{"formula": "MoN (molybdenum mononitride)", "sg": "P6_3/mmc, hexagonal", "experimental value": "MoN (P63mc): volume = 10.01 Å³/atom (diffraction)", "xc": "HSE12", "volume [Å³ per atom]": 9.7}
{"formula": "Ca6SO2Br6", "sg": "P-31m, trigonal", "xc": "SevenNet-l3i5+D3(BJ) (machine-learned potential)", "elastic constant C44 [GPa]": 5.00, "Poisson's ratio (Hill average)": 0.289}